Within LDA+U, rutile VO2 [#136] is found to have a magnetization M of 0.33 μB per atom.

Within LDA, ZnMnS2 [#156] is found to have a magnetization M of 1.25 μB per atom.

Within PBE, ordered EuSe0.25S0.25Te0.5 [#123] (1 + 1 superlattice) is found to have a magnetization M of 3.50 μB per atom.

Within PBEsol, ordered MnAlSi0.5Ge0.5 [#129] (2 + 2 superlattice) is found to have a magnetization M of 0.55 μB per atom.

Within PBEsol, RuRhCo2 [#156] is found to have a magnetization M of 0.74 μB per atom.

Within WC, Ni4Co [#87] is found to have a magnetization M of 0.83 μB per atom.

Within SCAN, MnCoAs2P2 [P2/m] (1 + 1 superlattice) is found to have a magnetization M of 0.18 μB per atom.

MnPtTe2 [#51] was studied in PBEsol, where its magnetization M equals 0.80 μB per atom.

Within PBEsol, Mn2RhCo [#225] is found to have a magnetization M of 2.01 μB per atom.

ordered Zr0.5Ti0.5ClF [#164] (2 + 2 superlattice) was studied in PBE (remark: doubtful), where its magnetization M equals 0.27 μB per atom.

A free-standing 2D crystal of CrPCl (two layers, turned 180°, P over Cl) was studied in LDA, where its magnetization M equals 0.67 μB per atom.

YFeNi3Pt [#187] was studied in r²SCAN, where its magnetization M equals 0.73 μB per atom.

Ag2MnCoO4 [#164] (1 + 1 superlattice) was studied in WC, where its magnetization M equals 0.27 μB per atom.

Within WC, Fe4PdPtNi2 [P4/mmm] (2 + 2 superlattice) is found to have a magnetization M of 1.59 μB per atom.

MnFeCo2 [#71] was studied in LDA, where its magnetization M equals 2.04 μB per atom.

As measured, Fe0.25Co0.25Ni0.25Pd0.25 (alloy, Fm-3m) has a saturation moment per atom of 1.478 μB (magnetization isotherm at 50 K). FeCoPdNi [#160] was studied in r²SCAN, where its magnetization M equals 1.51 μB per atom.